Simulation summary

[DFT-PBEsol] MoNa2O2S2 (C2/c, no. 15): calculated smallest valence-to-conduction band gap at the same k-point = 1.865 eV
[DFT-r2SCAN] Ti-Co compound TiCo7 (Fm-3m, no. 225) (remark: doubtful): mass per unit volume = 8.444 g/cm^3, mean nearest-neighbor separation = 2.520 Å, unit-cell edge length a = 7.128 Å, avg. NN distance at the Co site (12 neighbors) = 2.520 Å
[DFT-PBEsol] ordered Hg0.6Zn0.4Se (R3m, no. 160) (remark: without LO-TO splitting): highest optical phonon frequency at Γ = 220 cm^-1
[PET-OMAD-S (machine-learned potential)] magnesium lead sulfide (Mg2PbS3) (P-3m1, no. 164), +1% (0001) biaxial strain: Tr(κ_L)/3 at 300 K = 2.152 W/mK, lattice thermal conductivity κ_⊥ (normal to c) at 300 K = 2.320 W/mK, κ_L,c(300 K) = 1.815 W/mK, Tr(κ_L)/3 at 300 K with zero isotopic mass variance = 2.165 W/mK
[r2SCAN+SOC] ScNb3Zr2 (P-62m): near-Fermi-level density of states (DOS, window half-width ≈ 0.2 eV) = 1.169 states/eV per atom
[DFT-HSE06] Nb3TaB2C2 (Cm, no. 8): mean atomic volume = 11 Å3/atom
[DFT-r2SCAN] L12 zirconium trialuminide (Pm-3m, no. 221): lowest zone-center optical phonon frequency (negative if imaginary) = 219.2 cm^-1
[DFT-PBEsol] Hf-Au-Al compound HfAuAl (F-43m, no. 216), +0.5% (001) biaxial strain: strain energy = 0.532 meV/atom, mean in-plane stress (negative in compression) = 0.988 GPa
[r2SCAN+rVV10] CrSe2 (Pa-3): ΔH_f = -0.6 eV per atom
[rVV10] titanium tin selenide (TiSn2Se6) (C2/m, no. 12): near-Fermi-level density of states (DOS, window half-width ≈ 0.2 eV) = 0.365 states/eV per atom
[HISS] bromine (Fmmm, no. 69), 2 GPa: calculated band gap E_g = 0.8 eV
[DFT (LDA)] Sb3Se2 (I4/mmm): near-Fermi-level density of states (DOS, window half-width ≈ 0.2 eV) = 0.590 states/eV per atom
[DFT-PBEsol] Sc-Zn-In compound Sc2ZnIn (P4/mmm, no. 123), [100]–[001] shear strain: +6.75%: near-Fermi-level density of states (DOS, window half-width ≈ 0.2 eV) = 0.776 states/eV per atom, mean Fermi speed = 2.755 10⁵ m/s, strain energy = 20.97 meV/atom, τ = 4.995 GPa
[DFT-HSE06] Ag2CsCl2I (P21/m, no. 11): calculated band gap E_g = 3.5 eV
[DFT-PBEsol] hexagonal lanthanum oxide (P-3m1, no. 164), -0.75% uniaxial deformation along [1-100]: mean atomic volume = 16 Å3/atom [measured: unstrained La2O3 (Ia-3): volume = 18.62 Å³/atom (diffraction)]
[MACE-MPA-0 (machine-learned potential)] Pb4SSe3 (R3m) (remark: without LO-TO splitting): highest optical phonon frequency at Γ = 205 cm^-1
[DFT-PBEsol] SnBePAs (I212121, no. 24): Debye characteristic temperature from elastic data = 379.2 K
[HSE06+D3] thallium bismuth chloride (TlBiCl6) (P312, no. 149): lowest zone-center optical phonon frequency (negative if imaginary) = 36.53 cm^-1
[DFT-HSE06] scandium aluminum tantalum oxide (ScAlTa2O8) (Imm2, no. 44): K_0 = 225 GPa
[r2SCAN+rVV10] HfRuCoP2 (I-4m2): ΔH_f = -0.8 eV per atom
[DFT-PBEsol] SnBe2GeAs4 (I-4, no. 82): lowest zone-center optical phonon frequency (negative if imaginary) = 83.14 cm^-1
[PBEsol+DMFT] A15-type V3Ge, -1.2% uniaxial deformation along [110]: max. long-lived d moment (PM state) = 0.294 Bohr magnetons, maximum instantaneous local moment of a d shell = 1.889 Bohr magnetons, quasiparticle mass renormalization = 1.321
[DFT-r2SCAN] ordered SnS0.25Se0.75 (R-3m, no. 166): mean atomic volume = 27 Å3/atom
[DFT-PBEsol] Lu-Mg compound Lu2Mg (P63/mmc, no. 194): single-crystal elastic constant C33 = 94.67 GPa, single-crystal elastic constant C44 = 20.94 GPa, intraband plasma frequency ω_p (isotropic average) = 2.503 eV, in-plane Drude plasma frequency = 2.566 eV, free-carrier plasma energy in the c direction = 2.371 eV, mean ρ_0 × λ over crystal directions = 20.30 10⁻¹⁶ Ω m²